First-principles data

1. Sn4Ge4AsO15 (space group Imm2): PBEsol highest spin magnetic moment among all atomic sites 0.410 μB
2. Mg2SiO4 (space group P-3m1), Mo substituting for Si, 1 in 6: r²SCAN total spin moment per cell 2 μB, highest spin magnetic moment among all atomic sites 1.069 μB
3. lead selenide (space group P63/mmc, no. 194), (10-10) surface, 7.3 Å thick layer: LDA electron affinity 4.63 eV [lab value: PbSe (Fm-3m): electron affinity 4.2 eV]
4. SnIn2ZnSb4 (space group I-42m, no. 121): MS0 (remark: doubtful: it includes the strain energy of another functional's geometry) formation energy per atom -0.08 eV/atom
5. Ga8Te3Se4S (space group P1, no. 1), P incorporated on the Se sublattice (P_{Se}) (site 3 of 4), 1-in-8 replacement: rVV10 (remark: doubtful: the moment doesn't fit the electron count, so bands are partly filled on this k-mesh) calculated energy gap between occupied and unoccupied states 0.000 eV
6. In2LaS4 (space group Cmmm, no. 65): r²SCAN D_calc 4.783 g/cc, average nearest-neighbour interatomic distance 2.764 angstrom, lattice parameter along the a axis 7.754 angstrom, b 10.85 angstrom, unit-cell edge length c 4.101 angstrom, average nearest-neighbor distance around In (CN = 6) 2.788 angstrom
7. HfTiSe2Te2 (space group P3m1), I substituting for Te (site 2 of 4), 1 in 12: rVV10 density of states N(E) averaged over approximately EF ± 0.4 eV 0.488 states/eV per atom
8. ZrFeNi4 (space group F-43m), Pt substituting for Ni, 1 in 16: SOGGA (remark: doubtful: it includes the strain energy of another functional's geometry) ΔE_sub -0.43 eV
9. InAuZr (space group P63mc, no. 186): PET-OMAD-S (machine-learned potential) atomic volume 20.2 A^3/atom
10. Na2PdCl6 (space group R-3): rVV10 incompressibility 22 GPa
11. In2CuSe3Cl (space group Cm, no. 8): PBEsol Debye temperature derived from elastic moduli 176.4 K
12. Ag7Ni (space group Fm-3m, no. 225), Cd incorporated on the Ag sublattice (Cd_{Ag}) (next to 12 Ag), 1-in-28 replacement: HISS density of states N(E) averaged over approximately EF ± 0.4 eV 0.237 states/eV per atom
13. Al3InPAsSb2 (space group Amm2): HSE06 conduction-band effective mass 0.20 mₑ
14. Co12W2NbTa (space group P3m1, no. 156), neutral W vacancy (V_{W}) (site 1 of 2), 48-atom supercell, referenced to the pure elements: SOGGA (remark: doubtful: it includes the strain energy of another functional's geometry) formation energy E_f 4.78 eV
15. Al2FeLiO6 (space group C2/m, no. 12), (010) surface, 8.4 Å thick layer: HSE06 (remark: not the ground state) net spin moment 0.30 Bohr magnetons per atom
16. Mo3Se2S2Te2 (space group Cm, no. 8): optB86b-vdW (remark: doubtful: it includes the strain energy of another functional's geometry) formation energy per atom -0.63 eV/atom
17. L10 IrV, Co incorporated on the Ir sublattice (Co_{Ir}), 1-in-16 replacement: PBEsol density of states N(E) averaged over approximately EF ± 0.4 eV 1.065 states/eV per atom
18. ZnCu6Au5 (space group Immm, no. 71), Hg incorporated on the Au sublattice (Hg_{Au}) (site 2 of 3), 1-in-15 replacement: r²SCAN ΔE_sub 0.54 eV
19. Mo2V3TiHf (space group C2/m, no. 12): rMS-RPBEl calculated energy gap 0.00 eV
20. AgAuLa2Mg4 (space group Amm2, no. 38), (110) surface, 4.0 Å thick layer: r²SCAN surface formation energy 0.95 J m⁻²
21. gadolinium aluminate (space group Imma, no. 74), F incorporated on the O sublattice (F_{O}) (5-fold site), 1-in-24 replacement: PBEsol calculated max. energy gap near EF 3.455 eV, calculated energy gap between occupied and unoccupied states 0.000 eV [lab value: undoped GdAlO3 (Pnma): optical gap 7.08 eV (host exciton energy)]
22. MgCd2STe2 (space group P3m1), (11-20) surface, 4.4 Å film: HSEsol calculated energy gap 3.13 eV
23. Ni2CoMn (space group I4/mmm, no. 139), (100) surface, 3.5 Å thick layer: N12 (remark: doubtful: it includes the strain energy of another functional's geometry) surface formation energy 2.43 J m⁻²
24. Ni3PtFe3Mn (space group Imm2, no. 44), (100) surface, 8.9 Å thick layer: r²SCAN density of states N(E) averaged over approximately EF ± 0.2 eV 0.662 states/eV per atom, spin polarization ratio near the Fermi energy -50.43 %, highest spin magnetic moment among all atomic sites 4.226 μB